rutile GeO2 (P42/mnm) was studied in LDA (VWN) (remark: doubtful: the result may owe much to the strain of another method's geometry), where its computed VBM–CBM gap equals 1.1 eV. In the lab, it shows a band gap of 4.68 eV (rutile, 10 K, optical absorption).
Within GGA-PBEsol, a sheet of VReSe2S2 (+1% uniaxial strain in its plane, at right angles to a shortest lattice vector, other dimensions held) (remark: doubtful) is found to have an electron affinity χ of 4.4 eV.